| Formula | Space group | System | Functional | Remark | Result | lab value |
|---|---|---|---|---|---|---|
| Mo5Sc4C9 | P6_3/mmc, hexagonal | - | r²SCAN | - | mass per unit volume 6.44 g/cm^3; energy relative to the most stable decomposition products 10 meV atom⁻¹; crystal binding energy relative to isolated atoms 6.68 eV/atom; density of states at the Fermi energy 0.47 per eV per atom | - |
| Cs2GeCl2F2 | Fmm2, orthorhombic | - | r²SCAN+rVV10 | - | highest AO figure of merit for longitudinal acoustic waves 33.40 10⁻¹⁵ s³/kg; highest value of the Brillouin figure n⁷p²/(ρv) 338.7 10⁻⁹ m² s/kg; dn_avg/dP 31.57 10⁻³ per GPa; maximum stress-optic constant C 15.1 per TPa | - |
| W3BaNaRb3O12 | Ia-3, cubic | - | r²SCAN | - | computed bandgap energy 5.21 eV | - |
| Cs3MnO4 | Pnma | temperature: 300 | Boltzmann equation in r²SCAN+U | - | mean fractional linewidth ⟨Γ/ω⟩ at T = 300 K from the r2SCAN+U phonon Boltzmann equation 16.8 % | - |
| Ta2SrSi4O14 | Amm2, orthorhombic | - | r²SCAN | - | mass per unit volume 4.01 g/cm^3; energy relative to the most stable decomposition products 47 meV atom⁻¹; crystal binding energy relative to isolated atoms 6.72 eV/atom | - |
| K3FeO4 (potassium ferrate(V)) | Pnma, orthorhombic | - | r²SCAN+U | the magnetic order is undecided | highest magnetic moment on any atom 2.29 Bohr magnetons; saturation magnetisation μ_0M_s 0.26 T; energy of the lowest non-ferromagnetic order relative to the ferromagnetic state 1 meV per magnetic atom | - |
| Li3CuH4 | I-42m | - | HSE | - | computed direct band gap 4.01 eV; mass per unit volume 2.03 g/cm^3; energy relative to the most stable decomposition products 21 meV atom⁻¹ | - |
| RuMgGdB6 | P2/m, monoclinic | - | r²SCAN | - | bulk elastic modulus 196 GPa | - |
| Bi3YTe6 | R-3m, rhombohedral | temperature: 300 | r²SCAN+rVV10 | - | c-axis phonon thermal conductivity κ_ph at T = 300 K (Boltzmann transport equation, r²SCAN meta-GGA) 0.66 W/(m·K) | - |
| Nb3Mo2B12 | R-3m | - | r²SCAN | - | volume 9.2 Å³ per atom | - |
| Ba2MgH2O2 | I4/mmm | - | G0W0 with the Bethe-Salpeter equation (from r²SCAN) | - | computed G0W0+BSE optical gap 4.59 eV; lowest direct exciton energy (G0W0+BSE) 4.65 eV; computed E_b of the optical-gap exciton 0.55 eV | - |
| Lu5Zr3Co16 | P-43m | (111) surface | r²SCAN | - | γ_surf 2.07 J m⁻² | - |
| NbHf5N6 | C2/m, monoclinic | - | r²SCAN with the coupling to phonons | - | electronic specific heat coefficient γ calculated with r2SCAN 15.46 mJ/(mol K²) | - |
| Bi2BaLi2Na2 | R-3m, rhombohedral | - | HSE06+D3 | - | enthalpy of formation -0.77 eV/atom | - |
| RhBiTe | Pbca, orthorhombic | - | r²SCAN+rVV10 | - | mass per unit volume 10.25 g/cm^3; crystal binding energy relative to isolated atoms 4.06 eV/atom | RhBiTe (pyrite type): density 10.61 g/cm³ (298 K, X-ray density) |
| CuBe4O4F | P3m1 | - | r²SCAN+U | - | 4-phonon to total scattering rate ratio τ_4ph⁻¹/τ_tot⁻¹ for heat-carrying modes (phonon BTE, r2SCAN+U, 300 K) 6.4 % | - |
| ZrSe2 | R-3m | - | r²SCAN+rVV10 | - | magnetic moment per atom 0.00 μB/atom | - |
| Ga3V11TiSi | Cm, monoclinic | - | GGA-PBEsol | - | mass per unit volume 6.62 g/cm^3; energy relative to the most stable decomposition products 24 meV atom⁻¹; density of states at the Fermi energy 1.53 per eV per atom | - |
| Sn2CuIrRhZr2Li | R3m, rhombohedral | - | r²SCAN+rVV10 | - | magnetic moment per atom 0.00 μB/atom | - |
| B2AsP | I-42d | - | r²SCAN | - | r2SCAN phonon thermal conductivity in the a direction at 300 K from Boltzmann transport theory 262.76 W/(m·K); lattice thermal conductivity along the b axis at 300 K (BTE, r2SCAN) 262.76 W/(m·K); c-axis phonon thermal conductivity κ_ph at T = 300 K (Boltzmann transport equation, r²SCAN meta-GGA) 263.27 W/(m·K); phonon mean free path at 50% cumulative lattice thermal conductivity at 300 K (BTE, r2SCAN) 743.5 nm; direction-averaged phonon thermal conductivity of the isotopically pure crystal at 300 K from the Boltzmann transport equation with r2SCAN 274.17 W/(m·K); 4-phonon to total scattering rate ratio for heat-carrying modes (phonon BTE, r2SCAN, 300 K) 3.5 % | - |
| AlZn3Rh4 | Im-3m, cubic | - | GGA-PBEsol | - | mass per unit volume 10.05 g/cm^3; energy relative to the most stable decomposition products 7 meV atom⁻¹; density of states at the Fermi energy 0.38 per eV per atom | - |
| Sc7YO4 | R3m, rhombohedral | - | GGA-PBEsol | - | mass per unit volume 4.13 g/cm^3; energy relative to the most stable decomposition products 71 meV atom⁻¹; density of states at the Fermi energy 0.56 per eV per atom | - |
| alpha-AgGaO2 | R-3m | - | r²SCAN+rVV10 | - | bulk elastic modulus 166 GPa | bulk modulus 172 GPa (delafossite, powder, high-pressure X-ray diffraction) |
| InGa7N8 | Cm | - | r²SCAN | - | bulk elastic modulus 187 GPa | - |
| Ga8As7P | F-43m, cubic | - | r²SCAN | - | enthalpy of formation -0.46 eV/atom | - |
| Fe(IO3)3 (ferric iodate) | P6_3, hexagonal | - | PBEsol+U, for one domain at 0 K | - | absolute c-axis piezoelectric strain coefficient d_33 43.5 pC/N | - |
| Zr5N4 | I4/m, tetragonal | (310) slab | r²SCAN | - | work function φ 2.70 eV | - |
| Sc4Ca3O8 | R-3m, rhombohedral | - | r²SCAN | - | volume 12.6 Å³ per atom | - |
| Rb2CdGeTe4 | Fddd | - | r²SCAN+rVV10 | - | volume 38.1 Å³ per atom | - |
| NiSn | P63/mmc | (10-10) surface, no spin | r²SCAN | - | work function φ 4.37 eV | - |
| Tm2Ho3S6 | C2/m, monoclinic | - | r²SCAN with the coupling to phonons | - | electronic specific heat coefficient γ calculated with r2SCAN 12.31 mJ/(mol K²) | - |
| AlRhRuZr | P6_3mc, hexagonal | - | r²SCAN | - | enthalpy of formation -0.63 eV/atom | - |